First-principles data

compound  symmetry  case  method  remark  result  measured
WMoS3Se  -  two-dimensional structure, +0.8% uniaxial strain in its plane, at right angles to a shortest lattice vector  DFT-PBEsol  -  mh* (harmonic average over directions) 0.504 m₀; strain energy 0.703 meV per atom; uniaxial stress (tension positive) 1.049 N/m  -
MnNiF4  No. 65  +2% biaxial strain in the (001) plane  DFT-PBEsol  doubtful  mh* (harmonic average over directions) 3.069 m₀  -
Sb2AsPO10  No. 5  -  DFT-PBE  doubtful  mh* (harmonic average over directions) 2.386 m₀  -
ordered Ge0.25Si0.75O2  No. 12  +2% biaxial strain in the (010) plane  DFT (r2SCAN)  -  mh* (harmonic average over directions) 1.342 m₀; direction-averaged in-plane stress σip (positive for tension) 9.078 GPa  -
YAlN2  No. 156  -  DFT-PBE  -  mh* (harmonic average over directions) 1.611 m₀  -
orthorhombic germanium monosulfide  -  -1.5% biaxial strain in the (100) plane  rev-vdW-DF2  -  mh* (harmonic average over directions) 0.434 m₀; strain energy 3.555 meV per atom; direction-averaged in-plane stress σip (positive for tension) -1.738 GPa  unstrained GeS (orthorhombic layered, Pnma): hole mass 1.59 m_e (along b, 77 K, ARPES)
LuAl3O6  R3  +1.6% uniaxial strain along [1-100]  optB88-vdW  doubtful  mh* (harmonic average over directions) 2.286 m₀  -
K2SeOF4  No. 63  -  DFT-PBE  doubtful  mh* (harmonic average over directions) 6.063 m₀  -
BaTiO2S  Pm  -2.4% uniaxial strain along [010], other dimensions held  DFT (r2SCAN)  -  mh* (harmonic average over directions) 0.679 m₀  -
K2TaSbO6  P4/mmm  -  rSCAN  doubtful  mh* (harmonic average over directions) 1.223 m₀  -
NaNbS2  P63/mmc  +3% biaxial strain in the (10-10) plane  DFT-PBEsol  -  mh* (harmonic average over directions) 0.660 m₀; strain energy 15.66 meV per atom; direction-averaged in-plane stress σip (positive for tension) 4.486 GPa  -
Li2ZnSnSe4  No. 82  -1% biaxial strain in the (001) plane  DFT-PBE  -  mh* (harmonic average over directions) 0.431 m₀; strain energy 0.617 meV per atom; direction-averaged in-plane stress σip (positive for tension) -0.353 GPa  -
diopside (calcium magnesium metasilicate)  No. 15  -  PBE+D3(BJ)  -  mh* (harmonic average over directions) 2.224 m₀  -
Sr3Hf2SnO9  P-3m1  -0.8% biaxial strain in the (0001) plane  DFT-PBEsol  doubtful  mh* (harmonic average over directions) 1.157 m₀  -
ScB4N5  No. 160  -  DFT-PBE  -  mh* (harmonic average over directions) 0.743 m₀  -
BaMgS2O7  No. 40  -  DFT (r2SCAN)  doubtful  mh* (harmonic average over directions) 2.525 m₀  -
GeSi5N8  I-4  -1.5% biaxial strain in the (001) plane  GFN1-xTB (tight binding)  doubtful  mh* (harmonic average over directions) 2.399 m₀  -
Sr2HfZrO6  No. 38  -  DFT-PBE  doubtful  mh* (harmonic average over directions) 1.351 m₀  -
aluminum tantalate  No. 12  -  DFT-PBEsol  -  mh* (harmonic average over directions) 2.629 m₀  -
Sc5AlN6  P-6m2  -  DFT-PBEsol  -  mh* (harmonic average over directions) 0.356 m₀; G_VRH 73.31 GPa; Hill Young's modulus EH 192.9 GPa; Poisson's ratio (Hill) 0.316  -
ZrSi2N4  Pm  -1.2% uniaxial strain along [010]  DFT (r2SCAN)  doubtful  mh* (harmonic average over directions) 1.476 m₀  -
Na5Cl4Br  R-3m  +2.4% biaxial strain in the (0001) plane  DFT (LDA)  -  mh* (harmonic average over directions) 1.224 m₀; strain energy 3.627 meV per atom; direction-averaged in-plane stress σip (positive for tension) 1.089 GPa  -
zirconium germanate  No. 119  -  DFT (r2SCAN)  doubtful  mh* (harmonic average over directions) 5.138 m₀  -
AuAsP2O7  No. 5  -  r2SCAN+rVV10  -  mh* (harmonic average over directions) 2.134 m₀  -
Cd3ZnS3Se  P3m1  -  DFT-PBEsol  -  mh* (harmonic average over directions) 0.314 m₀  -
YScGaN3  No. 44  -  AM05  -  mh* (harmonic average over directions) 0.438 m₀  -
ordered Ge1.5Si1.5N4  No. 174  -2.25% biaxial strain in the (0001) plane  DFT-PBE  -  mh* (harmonic average over directions) 1.274 m₀  -
Pb2TiHfO6  No. 38  at 6 GPa  DFT-PBEsol  -  mh* (harmonic average over directions) 0.498 m₀  -
GeSiN2O  No. 8  -  DFT-PBEsol  doubtful  mh* (harmonic average over directions) 2.801 m₀  -
Rb6ClBr5  No. 12  -0.5% biaxial strain in the (100) plane  DFT (r2SCAN)  -  mh* (harmonic average over directions) 1.239 m₀; strain energy 0.242 meV per atom; direction-averaged in-plane stress σip (positive for tension) -0.189 GPa  -
rutile hafnium oxide  -  -  DFT-PBE  -  mh* (harmonic average over directions) 2.023 m₀  -
Pb2TiZrO6  No. 123  -  DFT (r2SCAN)  -  mh* (harmonic average over directions) 0.471 m₀  -